First-principles data

Formula, Space group, Case, Functional, Remark, Highest zone-center phonon frequency [cm⁻¹], experimental value
InGaSb2, "P3m1, #156", -, DFT-PBEsol, without LO-TO splitting, 205, -
delafossite ScCuO2, "R-3m, #166", +2.4% strain applied along the [0001] axis, DFT-PBEsol, without LO-TO splitting, 662, -
SrCaZr2O6, "P4/mmm, #123", -, MACE-MPA-0+D3(BJ) (machine-learned potential), without LO-TO splitting, 819, -
MgMn, "Pm-3m, #221", -, MACE-MPA-0 (machine-learned potential), not the ground state; without LO-TO splitting, 236, -
PdAuSn8, "C222, #21", -, SevenNet-0 (machine-learned potential), without LO-TO splitting, 125, -
hexagonal lanthanum oxide, -, -, MS2, without LO-TO splitting, 440, "highest zone-centre phonon 408 cm⁻¹ (single crystal, Raman spectroscopy)"
WMoIr2O8, "Pmmm, #47", -, MACE-MPA-0 (machine-learned potential), doubtful: it relaxed to a cell whose proportions differ from the given one's by over 8%; without LO-TO splitting, 555, -
LiBiO3, R-3, -, DFT-PBEsol, without LO-TO splitting, 540, -
wurtzite cadmium telluride, -, +1% isotropic strain within the (0001) plane, revPBE, without LO-TO splitting, 132, unstrained CdTe (F-43m): highest zone-centre phonon 141 cm⁻¹ (Raman scattering)
HfTaSe4, -, sheet, PET-OMat-S (machine-learned potential), without LO-TO splitting, 237, -
VBN2, P-6m2, -, rVV10, not the ground state; without LO-TO splitting, 997, -
Ga3AsSb2, "Imm2, #44", -1.6% strain applied along the [100] axis, PET-OMAD-S (machine-learned potential), without LO-TO splitting, 246, -
HgZnS2, "P3m1, #156", +1% isotropic strain within the (10-10) plane, PET-OMAD-S+D3(BJ) (machine-learned potential), without LO-TO splitting, 334, -
orthorhombic iron disulfide, -, +0.8% strain applied along the [001] axis, DFT-PBE, without LO-TO splitting, 462, unstrained FeS2 (Pnnm): highest zone-centre phonon 455 cm⁻¹ (Raman scattering)
yttrium phosphide (YP), "Fm-3m, #225", -, PW91, without LO-TO splitting, 240, -
lead(II) oxide (PbO), -, 2D slab, DFT-r2SCAN, without LO-TO splitting, 536, -
w-boron nitride, -, applied [1-100]–[11-20] shear of +3.38%, non-SCC DFTB (tight binding), without LO-TO splitting, 975, "unstrained BN (hexagonal, AA' stacking, P63/mmc): highest zone-centre phonon 1366 cm⁻¹ (Raman spectroscopy)"
In3AsSb2, "Imm2, #44", 4 GPa, vdW-DF-C09, without LO-TO splitting, 234, -
LuTlPI, "R3m, #160", -1.2% isotropic strain within the (0001) plane, PBE+D3(BJ), without LO-TO splitting, 271, -
HfWN2, "P-6, #174", -, PET-MAD-S 1.6 (machine-learned potential), without LO-TO splitting, 716, -
B2 MgSc, -, -1% strain applied along the [110] axis, DFT-r2SCAN, without LO-TO splitting, 273, -
rutile (titanium dioxide), -, +0.5% isotropic strain within the (001) plane, DFT-r2SCAN, without LO-TO splitting, 803, "unstrained TiO2 (rutile, P42/mnm): highest zone-centre phonon 826 cm⁻¹ (Raman-active B2g mode)"
Pb2CGe, "P-4m2, #115", -, optB88-vdW, without LO-TO splitting, 417, -
GaSbSeTe2, "Imm2, #44", -, MACE-MPA-0 (machine-learned potential), without LO-TO splitting, 138, -